{"compound": "HfSeTe", "space_group": "P3m1", "system": "sheet, 1 layer", "method": "PBE+D3(BJ)", "cleavage energy [J/m²]": 0.46}
{"compound": "D03 AlFe₃", "system": "neutral missing aluminum atom, 32-atom host supercell", "method": "GGA-PBE", "density of states within about 0.4 eV of the Fermi level [states/eV per atom]": 0.863, "spin polarisation near the Fermi level [%]": -28.70, "net spin moment of the cell [μB]": 50.59, "largest spin moment on one atom [μB]": 2.431}
{"compound": "(1 1 0) zinc-blende Si₀.₅Sn₀.₅ surface", "system": "H-terminated 12.7 Å slab", "method": "HSE06@PBE", "electron affinity [eV]": 3.25}
{"compound": "WNb₂CN₂", "space_group": "Amm2", "system": "neutral missing niobium atom (next to 2 C and 4 N), 30-atom host supercell", "method": "GGA-PBEsol", "density of states within about 0.4 eV of the Fermi level [states/eV per atom]": 0.232}
{"compound": "Na2Te", "system": "(110) film, about 8 Å thick, with K for the outermost Na", "method": "PBE+D3(BJ)", "electron affinity [eV]": 1.77}
{"compound": "(101̄1) Bi-I surface", "system": "7.6 Å slab", "method": "LDA (VWN)", "remark": "doubtful: it includes the strain energy of another functional's geometry", "surface energy [J/m²]": 0.46, "experimental value": "Bi (phase not stated): mean surface energy 0.55 J/m² (523 K)"}
{"compound": "WSSe", "space_group": "R3m", "system": "nanosheet, layer count 1", "method": "LDA", "theoretical band gap [eV]": 1.77, "experimental value": "WSSe (R3m): optical gap 1.77 eV (film, 1 layer, 295 K, micro-photoluminescence peak)"}
{"compound": "HfSn3S6Se2", "system": "sheet", "method": "MACE-MPA-0 (machine-learned potential)", "energy of mixing from Sn2S3Se and Hf2S3Se as such sheets [meV/atom]": 34.35}